Simulation summary

GaAl2N3 (space group P-3m1)
functional: HSEsol
calculated band gap: 3.37 eV
experiment: GaAl2N3 (alloy, P63mc): band gap = 4.87 eV (film, optical transmittance and reflectance)

InAlSb2 (space group R3m)
functional: PW91
calculated band gap: 0.15 eV

ZrHf3O8 (space group Pmmm)
functional: DFT-PBE
calculated band gap: 3.71 eV

4H-SiC
functional: DFT-PBE
calculated band gap: 2.21 eV
experiment: band gap = 3.28 eV (4H)

CdHfO3 (space group Cm)
functional: DFT-HSE06
calculated band gap: 3.56 eV

HfSnSi2O8 (space group Pm), biaxial ε_∥ = +3%, (001) plane
functional: HSE06@PBE
calculated band gap: 4.17 eV

Si3C5, freestanding sheet, strained +1.6% along both in-plane axes
functional: DFT (LDA)
calculated band gap: 0.87 eV

MgZn3O4 (space group R3m)
functional: PBEsol+D3(BJ)
calculated band gap: 0.96 eV
experiment: Mg0.25Zn0.75O (alloy, wurtzite, P63mc): band gap = 3.8 eV (film, 300 K, optical absorption)

cubic KAlO2
functional: HSE06@PBE
calculated band gap: 4.61 eV

La2Ti2O7 (space group Cmc21)
functional: HSEsol
calculated band gap: 4.49 eV
experiment: La2Ti2O7 (P21): optical gap = 4.0 eV

Ni3Pt2Mn (space group P4/mmm)
functional: WC
calculated band gap: 0.00 eV

HfSSe, freestanding sheet, strained -1% along both in-plane axes
functional: HSE06@PBE
calculated band gap: 1.37 eV